DFT results

Calculations on zirconium rhodium arsenide (ZrRhAs) (F-43m, cubic) with GGA-PBEsol yield a frequency of the lowest Γ-point optical mode (negative values denote imaginary frequencies) of 195.4 cm⁻¹, a one-third of the trace of the high-frequency dielectric tensor of 16.80, a mean κ_lat (T = 300 K) of 22.92 W/m-K, a κ_l,avg (300 K, no isotope scattering) of 23.48 W/m-K, an orientationally averaged refractive index in the long-wavelength limit of 4.098 and a birefringence (n_e − n_o) of 0.000.
With MACE-MPA-0 (machine-learned potential), we obtain for In4NP2As (Cm, monoclinic) a Voigt–Reuss–Hill shear modulus of 26.39 GPa, a VRH-averaged elastic modulus E of 70.37 GPa, a Voigt-Reuss-Hill Poisson ratio ν_VRH of 0.333, an empirically predicted hardness H_V of 3.985 GPa, a speed of sound (longitudinal, polycrystalline) of 4.475 km s⁻¹ and a v_t (polycrystal) of 2.238 km s⁻¹.
With DD-r2SCANH, we obtain for SiCN2 (Pmn21) a computed minimum direct band gap of 4.168 eV.
With MS2, we obtain for lutetium cobalt hydride (LuCoH6) (R-3m, rhombohedral) a computed minimum direct band gap of 2.833 eV.
With HSE06, we obtain for rubidium niobium sulfide (RbNbS3) (Amm2, orthorhombic) a computed minimum direct band gap of 1.669 eV and a directional harmonic mean hole mass ⟨1/m_h*⟩⁻¹ of 0.570 m₀.
When NaInTe2 (I4/mcm) is measured, the volume is 31.53 Å³/atom (diffraction). Calculations on sodium indium telluride (NaInTe2) (I-42d, tetragonal) with optB88-vdW yield a volume per atom of 38.5 A^3/atom.
With r²SCAN, we obtain for the Nb-Mo-Rh compound NbMo2Rh (Ama2, orthorhombic) a volume per atom of 15.8 A^3/atom.
With HSE12s, we obtain for L12 MnNi3 (Pm-3m) (-0.8% biaxial strain in the (001) plane) (remark: without LO-TO splitting) a maximum zone-center phonon frequency (no LO-TO splitting) of 275 cm⁻¹.